Calculated properties

Compound, Space group, System, observed, Theory, Remark, Result
antifluorite Rb2Te, Fm-3m, -, -, GGA-PBEsol, -, polycrystalline shear modulus in the Voigt-Reuss-Hill approximation 5.69 GPa; modulus of elasticity (Hill average) 14.87 GPa; second-order elastic constant C11 21.11 GPa; second-order elastic constant C12 8.60 GPa; second-order elastic constant C44 5.35 GPa
antifluorite Li2Se, Fm-3m, -, "density = 2.91 g/cm³, a = 6.01 Å (cF12)", GGA-PBEsol, -, density ρ 2.933 g/cc; mean nearest-neighbour (NN) spacing 2.575 angstrom; a 5.946 angstrom; mean bond length between the Se site and its 8 nearest neighbours 2.575 angstrom
trigonal BaMg2Sb2, P-3m1, on the lattice of BaMg2Bi2, -, HSE06@PBE, -, calculated minimum vertical band gap 1.988 eV
CsCl-type IrAl, -, -0.5% biaxial strain in the (001) plane, -, optB86b-vdW, -, energy relative to the unstrained structure 0.963 meV/atom; avg. in-plane stress (+ = tension) -1.608 GPa
rock-salt BaS, Fm-3m, -, "smallest direct gap = 3.94 eV (NaCl type, single crystal, 2 K, direct gap at X point)", PBEsol+D3(BJ), -, calculated minimum vertical band gap 2.005 eV
hexagonal close-packed Ti, -, -, -, AM05, -, in-plane ρ0 × λ (⊥ c) 12.44 10⁻¹⁶ Ω m²; out-of-plane (c-axis) ρλ product 9.822 10⁻¹⁶ Ω m²
cubic perovskite CsHgF3, -, at 2.5 GPa, -, WC, -, hole effective mass (harmonic mean over directions) 0.827 m0
rhombohedral ordered NiGe0.25Si0.75, R3, -, -, PET-OMAD-S (machine-learned potential), without LO-TO splitting, highest Γ-point phonon frequency 369 cm⁻¹
trigonal Zr2N2S, P-3m1, +1.5% biaxial strain in the (0001) plane, -, GGA-PBEsol, -, bulk modulus B0 155 GPa
fluorite CaF2, -, +1.5% biaxial strain in the (001) plane, "unstrained CaF2 (cubic, Fm-3m): density = 3.18 g/cm³ (293 K)", GGA-PBEsol, -, density ρ 3.179 g/cc; mean nearest-neighbour (NN) spacing 2.366 angstrom; shortest Ca nearest-neighbour distance 2.366 angstrom; d_max from Ca to its first coordination shell 2.366 angstrom; relative change in the (001) interplanar spacing -0.823 %
tetragonal IrO2, P4_2/mnm, -, "resistivity = 28 μΩ cm (rutile, single crystal, in the basal plane, 300 K, resistivity), resistivity = 49 μΩ cm (rutile, single crystal, along c, 300 K, resistivity)", r²SCAN, -, 300 K lattice-scattering resistivity in the basal plane 7.435 uOhm cm; phonon-limited resistivity along the c axis at 300 K 12.42 uOhm cm; electron-phonon coupling constant λ 0.168; 300 K electron mean free path 15.41 nm
Ga2AlP2As, Cm, -, -, PET-OMat-S+D3(BJ) (machine-learned potential), -, ΔEf -0.4 eV per atom